{"formula": "Ni4GeSi", "sg": "Pmn21, orthorhombic", "case": "ε_[010] = +2%, uniaxial", "xc": "GGA-PBEsol", "unit-cell parameter a [Å]": 3.715, "b lattice parameter [Å]": 5.096, "c-axis length [Å]": 7.055, "theoretical density [g/cm³]": 8.342, "nearest-neighbor distance averaged over all atoms [Å]": 2.323, "minimum first-shell distance around Ge [Å]": 2.314}
{"formula": "Ga4N2PAs", "sg": "I-42m, tetragonal", "case": "(110) in-plane biaxial strain of +2%", "xc": "r²SCAN", "unit-cell parameter a [Å]": 5.075, "c-axis length [Å]": 10.23, "theoretical density [g/cm³]": 5.206, "nearest-neighbor distance averaged over all atoms [Å]": 2.138, "minimum first-shell distance around N [Å]": 2.060, "largest N–ligand distance in the first coordination shell [Å]": 2.096}
{"formula": "Ga4TeSe3", "sg": "P3m1", "case": "at 2 GPa", "xc": "PBE+D3(BJ)", "unit-cell parameter a [Å]": 3.811, "c-axis length [Å]": 31.17, "theoretical density [g/cm³]": 5.450, "nearest-neighbor distance averaged over all atoms [Å]": 2.470, "minimum first-shell distance around Se [Å]": 2.481, "largest Se–ligand distance in the first coordination shell [Å]": 2.488}
{"formula": "anatase TiO2", "sg": "I41/amd", "case": "+1.5% biaxial strain in the (001) plane", "xc": "GGA-PBEsol", "unit-cell parameter a [Å]": 3.829, "c-axis length [Å]": 9.349, "theoretical density [g/cm³]": 3.870, "nearest-neighbor distance averaged over all atoms [Å]": 1.950, "minimum first-shell distance around O [Å]": 1.950, "largest O–ligand distance in the first coordination shell [Å]": 1.967, "expt.": "unstrained TiO2 (anatase, I41/amd): a = 3.782, c = 9.502 Å (single crystal, diffraction), density = 3877 kg/m³ (calculated from lattice parameters)"}